DFT results

With GGA-PBE, we obtain for LaBiAl2O6 (lanthanum bismuth aluminum oxide) in R32 a calculated electronic band gap of 2.71 eV.
With PW91, we obtain for ordered GaP0.25As0.75 in R3m (under uniaxial strain of -4.5% in the [0001] direction) a calculated electronic band gap of 0.38 eV. In experiments on GaP0.25As0.75 (alloy, F-43m), the band gap is 1.72 eV (film, photoluminescence).
Calculations on Cs2SnBr3I3 in R3m (-2% biaxial strain in the (11-20) plane) with LDA yield a calculated electronic band gap of 0.37 eV. As measured, unstrained Cs2SnBr3I3 (cubic, Fm-3m) has a band gap of 1.43 eV.
With r²SCAN+D3(BJ), we obtain for MgGeO3 in C2/m a calculated electronic band gap of 3.33 eV. Measurements on MgGeO3 (Pbca) find an optical gap of 5.68 eV (polycrystal, 295 K, diffuse reflectance).